Computed values

Crystal, Symmetry, Case, experiment, Functional, Result
YSc2N3, "P-3m1, #164", -, -, GGA-PBE, lattice constant a 3.290 Å; c lattice constant 8.054 Å; density 4.857 g/cm^3; mean NN distance 2.311 Å
PbSi6C4Ge3, "R3m, #160", -, -, GGA-PBE, lattice constant a 3.208 Å; c lattice constant 71.43 Å; density 5.022 g/cm^3; mean NN distance 2.100 Å
WMoSe4, -, two-dimensional structure, -, GGA-PBEsol, lattice constant a 3.267 Å; unit-cell edge length b 5.660 Å; mean NN distance 2.517 Å; out-of-plane distance between the outermost atoms 3.338 Å; minimum first-shell coordination distance d_min of W 2.517 Å; maximum first-shell W–neighbour separation r_max 2.522 Å
Sc7AlN8, "C2/m, #12", "ε_[100] = +2.4%, uniaxial", -, GGA-PBEsol, lattice constant a 14.01 Å; unit-cell edge length b 3.115 Å; c lattice constant 10.43 Å; density 4.276 g/cm^3; mean NN distance 2.187 Å; minimum first-shell coordination distance d_min of Sc 2.186 Å
LuTaP2Cl2, "R-3m, #166", at 6 GPa, -, GGA-PBE, lattice constant a 4.735 Å; c lattice constant 17.19 Å; density 7.296 g/cm^3; mean NN distance 2.564 Å; mean distance between the lutetium site and the 8 closest atoms 2.771 Å
Ga4Al3As7, "Cm, #8", under biaxial strain of -2.4% in the (100) plane, -, LDA, lattice constant a 13.39 Å; unit-cell edge length b 3.894 Å; c lattice constant 11.65 Å; density 4.852 g/cm^3; mean NN distance 2.403 Å; minimum first-shell coordination distance d_min of As 2.398 Å
BaPbHf2O6, "Pmm2, #25", "ε_[001] = +1.6%, uniaxial", -, GGA-PBEsol, lattice constant a 4.118 Å; unit-cell edge length b 8.227 Å; c lattice constant 4.214 Å; density 9.277 g/cm^3; mean NN distance 2.174 Å; minimum first-shell coordination distance d_min of Ba 2.846 Å
Fe5CoSe6, "P-3m1, #164", -, -, GGA-PBE, lattice constant a 3.803 Å; c lattice constant 15.15 Å; density 7.107 g/cm^3; mean NN distance 2.488 Å; minimum first-shell coordination distance d_min of Se 2.499 Å; maximum first-shell Se–neighbour separation r_max 2.588 Å
Ni4AgAuSn2, "P4/mmm, #123", under biaxial strain of +0.75% in the (001) plane, -, GGA-PBE, lattice constant a 4.407 Å; c lattice constant 6.134 Å; density 10.83 g/cm^3; mean NN distance 2.683 Å; minimum first-shell coordination distance d_min of Ni 2.680 Å; maximum first-shell Ni–neighbour separation r_max 2.689 Å
Fe3Co3Ni2, "Pmmm, #47", at 4 GPa, -, GGA-PBEsol, lattice constant a 3.425 Å; unit-cell edge length b 3.474 Å; c lattice constant 7.041 Å; density 9.151 g/cm^3; mean NN distance 2.437 Å; minimum first-shell coordination distance d_min of Fe 2.433 Å
orthorhombic ZnSnN2, Pna21, -, "ZnSnN2 (Pna21): a = 5.954 Å (film, synchrotron XRD, on the paper's own axes)", GGA-PBE, lattice constant a 5.906 Å; unit-cell edge length b 6.805 Å; c lattice constant 5.536 Å; density 6.332 g/cm^3; mean NN distance 2.071 Å
HgNi2P2O8, Fddd, -, -, PBE+U, lattice constant a 6.849 Å; unit-cell edge length b 12.01 Å; c lattice constant 15.63 Å